With rVV10, we obtain for monoclinic SnPtS4 (C2/m) a heat of formation of -0.50 eV/atom.
With optB88-vdW, we obtain for tetragonal SrCo2Ge2 (I4/mmm) a volume of 17.7 Å³ per atom.
With r2SCAN meta-GGA, we obtain for rhombohedral TiSn3S8 (R-3m) (uniaxially strained by +1% along [1-100]) a calculated lowest direct bandgap of 0.905 eV.
Calculations on trigonal GaAlBN3 (P3m1) with r2SCAN meta-GGA yield a softest optical mode frequency at q = 0 (negative if unstable) of 146.5 cm-1 and a mean electronic dielectric constant ε∞ of 4.843.
With SCAN, we obtain for Cd5S3Se2 (R3m) (+1.5% uniaxial strain along [0001], other dimensions held) a calculated energy band gap of 0.99 eV.
In the lab, GaAlO3 (alloy, R-3c) shows a band gap of 6.45 eV (film, XPS energy-loss onset). With HSE06@PBE, we obtain for monoclinic GaAlO3 (Cm) ((001)-plane biaxial strain: -3%) a calculated lowest direct bandgap of 5.471 eV.
With GGA-PBEsol, we obtain for B2 cobalt aluminide (Pm-3m) a volume of 11.2 Å³ per atom.
With rev-vdW-DF2, we obtain for GeSi4C5 (R3m) a harmonic average of the effective mass of holes over crystal directions of 0.584 m₀.